Computed values

CuMn2InS4 (space group I-42m) by r2SCAN → largest spin moment on one atom 4.248 μB
VSnS2Se2 (space group P-3m1) by HSE06 → largest spin moment on one atom 1.336 μB
TiVI6 (space group P-31m), on the lattice of ZrVI6 by r²SCAN+D3(BJ) → largest spin moment on one atom 2.519 μB
NaVCl3 (space group P63/mmc) by PBEsol+SOC (remark: not the ground state) → largest spin moment on one atom 2.581 μB, largest orbital moment on one atom, in size 0.033 μB
CoGa2Se4 (space group I-42m) by r2SCAN → largest spin moment on one atom 2.384 μB
Mg2MnI6 (space group C2/m), fixed Mg2CaI6 cell by HSE06 → largest spin moment on one atom 4.723 μB
RuCuBi2O6 (space group R3) by HSE06 (remark: not the ground state) → largest spin moment on one atom 1.686 μB
Cu2SnSiO6 (space group Pmm2), sheared by +1.5% between the [100] and [010] axes by N12 (remark: not the ground state) → largest spin moment on one atom 0.578 μB, energy relative to the unstrained cell 0.194 meV/atom, shear stress 0.322 GPa
FeF4 (space group Cmmm), uniaxial strain ∥ [100]: +1.5%, transverse dimensions constant by HSE06 (remark: not the ground state) → largest spin moment on one atom 3.333 μB
MnTiF6 (space group Fm-3m) by TPSS → largest spin moment on one atom 4.583 μB
CaV2O4 (space group Fd-3m) by r2SCAN → largest spin moment on one atom 1.667 μB [lab value: CaV2O4 (monoclinic distorted CaFe2O4-type, P21/c): ordered moment 1.01 μB (single crystal, for V, 6 K, single-crystal neutron diffraction)]
MnZnCl2 (space group C2/m) by HISS → largest spin moment on one atom 4.645 μB
ZrVBr6 (space group P-31m), under 1.5 GPa pressure by vdW-DF2 → largest spin moment on one atom 2.397 μB
Sr2RuZnO6 (space group I4/m) by HSE06 → largest spin moment on one atom 1.165 μB
InGaAlVAs4 (space group Pm), under uniaxial strain of +1.6% in the [100] direction by LDA → largest spin moment on one atom 2.239 μB
Sr2VWO6 (space group Fm-3m) by HSE06 (remark: not the ground state) → largest spin moment on one atom 2.161 μB
Ba2LaRuO6 (space group R-3), under uniaxial strain of +1% in the [0001] direction by PBEsol (remark: not the ground state) → largest spin moment on one atom 1.668 μB, energy relative to the unstrained cell 0.469 meV/atom, uniaxial stress, positive in tension 0.964 GPa [lab value: unstrained Ba2LaRuO6 (P-1): ordered moment 1.96 μB (powder, for Ru, neutron diffraction)]
NdHI2 (space group P63/mmc) by MS-PBEl (remark: doubtful: the cells may be in different spin or electronic states, so their differences needn't come from the stated change) → largest spin moment on one atom 2.723 μB
Li3CoO4 (space group Cmmm), fixed Li3IrO4 cell by LAK → largest spin moment on one atom 1.523 μB
wolframite NiWO4 by B1WC (remark: not the ground state) → largest spin moment on one atom 1.687 μB [lab value: ordered moment 2.25 μB (for Ni, by neutron diffraction, on a single crystal)]
HfVI6 (space group C2/m), under biaxial strain of -0.75% in the (0001) plane by HSE06+D3(BJ) → largest spin moment on one atom 2.580 μB
Mn2CoSn (space group F-43m) by PBEsol+SOC (remark: doubtful: the run may have ended in a false, metastable or unconverged electronic or spin state) → largest spin moment on one atom 3.245 μB
Fe2P2O7 (space group C2/m) by LDA+SOC → largest spin moment on one atom 3.563 μB, largest orbital moment on one atom, in size 0.040 μB
CsLiMnTe2 (space group I-4m2), under biaxial strain of +1.6% in the (001) plane, other dimensions fixed by PBEsol (remark: not the ground state) → largest spin moment on one atom 4.361 μB, energy relative to the unstrained cell 2.604 meV/atom, mean in-plane stress, positive in tension 0.812 GPa